With DFT-PBEsol, we obtain for MnPt$_3$ (0001) (P6$_3$/mmc, no. 194) (6.7-Å-thick slab) a surface formation energy of 1.89 J/m^2. Calculations on AuCuIn$_2$Te$_4$ (I$\bar{4}$2m, no. 121) with DFT (r2SCAN) yield an a-axis length of 6.390 Å and a lattice constant c of 12.48 Å. With DFT (r2SCAN), we obtain for an Ag$_{\mathrm{Au}}$ center (next to 8 Au, 3 In and 1 Pd) in PdAu$_3$In$_2$ (C2/m, no. 12) (1 out of 18) a density of electronic states g(E) within roughly 0.4 eV on either side of the Fermi level of 0.294 states/eV per atom. With AM05+SOC, we obtain for MgY2CrB (P4/mmm) a net magnetization of 0.47 Bohr magnetons per atom. With DFT-PBEsol, we obtain for CsMnInCl$_6$ (P312, no. 149) a lowest optical phonon frequency at Γ (imaginary shown as negative) of 45.32 cm⁻¹. With DFT (r2SCAN), we obtain for ZrNi$_3$Ge$_2$ (P6$_3$/mmc, no. 194) an a-axis length of 3.958 Å and a lattice constant c of 12.18 Å. With DFT (r2SCAN), we obtain for Sr$_2$CdSb$_2$ (110) (Cmc2$_1$, no. 36) (9.1-Å-thick slab) an IP of 3.23 eV. With r2SCAN+rVV10, we obtain for a Pb$_{\mathrm{Al}}$ center in La$_3$Al$_2$O$_7$ (I4/mmm, no. 139) (1 out of 8) a density of electronic states g(E) within roughly 0.4 eV on either side of the Fermi level of 0.092 states/eV per atom. Experimentally, undoped WO3 (monoclinic, P21/c) has a band gap of 2.61 eV (powder, UV-vis diffuse reflectance). With hybrid DFT (HSE06), we obtain for a Ti$_{\mathrm{W}}$ center in α-WO$_3$ (P4/nmm, no. 129) (1 out of 8) a calculated widest band gap in the vicinity of the Fermi level of 2.080 eV and a calculated electronic gap between occupied and empty levels of 0.000 eV. Calculations on Ti$_2$RuSi$_2$ (100) (P4/mbm, no. 127) (12.3-Å-thick slab) with N12 (remark: doubtful: it includes the strain energy of another functional's geometry) yield a surface formation energy of 2.81 J/m^2. Calculations on LuVO$_3$ (Pnma, no. 62) with HSEsol yield a calculated band gap E$_g$ of 2.30 eV. Calculations on a neutral Ca interstitial in Ba2Ca2PBiO (I4mm) (35-atom cell) with vdW-DF2 (remark: doubtful: the moment doesn't fit the electron count, so bands are partly filled on this k-mesh) yield a total magnetic moment per cell of 1.499 μ_B and a largest atomic spin magnetic moment of 0.054 μ_B. With DFT-PBEsol, we obtain for HfPdAgAl (F$\bar{4}$3m, no. 216) (remark: without LO-TO splitting) an ω$_{max}$(Γ) of 227 cm⁻¹. Calculations on a (0001) film of Au2Ag3 (about 12 Å thick ({111} on the underlying cubic axes), with Li for the outermost Ag) with LDA+SOC (remark: doubtful) yield a work function Φ of 3.61 eV. Calculations on a sheet of Ge2SnF8 (C2/m) (2 layers) with rVV10 yield an IP of 7.36 eV. Calculations on a Zr$_{\mathrm{Ca}}$ center in tetragonal CaWO$_4$ (12.5% Zr doping) with DFT (r2SCAN) yield an a-axis length of 5.199 Å, a lattice constant c of 11.22 Å, a mean distance between the dopant and its 8 nearest neighbours of 2.229 Å and an atomic volume change ΔΩ/Ω$_0$ of -2.723 %.